Simulation summary

Pd$_6$Se (space group P4/mmm)
functional: r2SCAN meta-GGA
bulk modulus B$_0$: 157 GPa

Yb$_2$PaN$_3$ (space group C2/m)
functional: HSE06 hybrid DFT
calculated bandgap: 0.24 eV

Bi$_2$O$_2$Te (space group I4/mmm)
functional: r²SCAN+D4
shear modulus: 38 GPa
Young's modulus E: 99 GPa

BaSr$_2$O$_3$ (space group Immm)
functional: r²SCAN, of the electrons alone, at long wavelengths
refractive index anisotropy (Δn): 0.008
optical index n: 1.914

RbSc$_4$Zr$_3$N$_8$ (space group P2/m)
functional: r2SCAN meta-GGA
shear modulus: 116 GPa
Young's modulus E: 287 GPa

K$_6$Nb$_5$V$_5$O$_{28}$ (space group P31m)
functional: r2SCAN meta-GGA
D$_{calc}$: 3.56 g/cm³
cohesion energy: 5.82 eV/atom

TeO$_3$ (space group Pnma)
functional: the study of doping limits (r²SCAN, against HSE06's band edges)
E$_F$ − E$_V$ at the p-type doping limit: 1.17 eV
upper limit of the Fermi level under n-type doping, measured down from the CBM: -2.02 eV

Ag32SbO16N15S8 (space group P1)
functional: r2SCAN meta-GGA
D$_{calc}$: 6.34 g/cm³
formation energy with respect to competing phases: 415 meV/atom
cohesion energy: 3.29 eV/atom

CuBa10B5N12 (space group Pnnm)
functional: r²SCAN+rVV10
D$_{calc}$: 5.06 g/cm³
cohesion energy: 5.25 eV/atom

La$_5$RuS$_4$ (space group I4/m)
functional: r2SCAN meta-GGA
average volume per atom: 26.1 A^3/atom

Sr$_5$Rh$_6$Ga$_6$(100) surface (space group Im$\bar{3}$m)
functional: r2SCAN meta-GGA
surface energy σ: 0.98 J m⁻²

TiSn$_3$O$_5$ (space group Pmc2$_1$)
functional: HSEsol
average volume per atom: 14.9 A^3/atom

rhombohedral KNbO$_3$ (space group R3m)
functional: r2SCAN meta-GGA
static dielectric constant ε$_0$ in the Fröhlich polaron model: 33.7
mean LO-phonon energy E$_{LO}$: 88 meV

CsBiTeS (space group P2$_1$/c)
functional: HSE06 hybrid DFT
calculated E$_g$^dir: 1.76 eV
calculated energy gap including spin-orbit interaction: 1.11 eV

TaP(10$\bar{1}$1) surface (space group P6$_3$/mmc)
functional: r2SCAN meta-GGA
work function Φ: 3.97 eV

NiBi (space group Cmcm)
functional: DFT-LDA
shear modulus: 37 GPa
Young's modulus E: 99 GPa

CuTa$_{15}$Si$_6$N$_{24}$ (space group P$\bar{6}$2m)
functional: r2SCAN meta-GGA
bulk modulus B$_0$: 235 GPa

MoCoAl (space group F$\bar{4}$3m)
functional: r2SCAN meta-GGA
average volume per atom: 14.7 A^3/atom

NaMg$_2$GaTe$_4$ (space group Pnma)
functional: r²SCAN+rVV10
average volume per atom: 33.4 A^3/atom

LaMg$_3$Sb$_3$(0001) surface (space group R$\bar{3}$)
functional: r²SCAN+rVV10
surface energy σ: 0.76 J m⁻²

In$_8$Bi (space group I4/mmm)
functional: r²SCAN+rVV10
net magnetization: 0.00 μB/atom

tsumoite (BiTe)
functional: r²SCAN+D4
average volume per atom: 35.3 A^3/atom
measured: volume 33.94 Å³/atom (diffraction)

Be$_2$GaAlSbAsTe$_2$ (space group P2$_1$)
functional: G0W0 with spin-orbit coupling
calculated bandgap: 1.92 eV

LiCuSiS$_3$ (space group Cc)
functional: HSE06 hybrid DFT
calculated bandgap: 3.07 eV